Calculated properties

Formula	Symmetry	System	Functional	Calculated Eg (direct) [eV]	lab value
GaTaO4 (gallium tantalate)	#1	-	LDA	3.982	-
MoSeTe	#186	-	PBE0@PBE	2.403	-
MgCd2SeTe2	#8	uniaxial [010] strain of +1.5%	HSE06@PBE	1.858	-
CsP4F13	#82	-	HSE06@PBE	6.296	-
RbSnBr3 (rubidium tin bromide)	#221	ε_biax = +1% in the (111) plane, all other strains zero	GW (G0W0 from PBE)	1.333	-
CdGeCl6	-	nanosheet, at the lattice parameters of CdSiCl6	LDA	2.413	-
Na2PtC2	#164	-	PBEsol	0.254	-
LaLuO3 (lanthanum lutetium oxide)	#156	-	HSE06	5.949	LaLuO3 (Pnma): optical gap = 5.6 eV (at an unstated temperature, on a single crystal)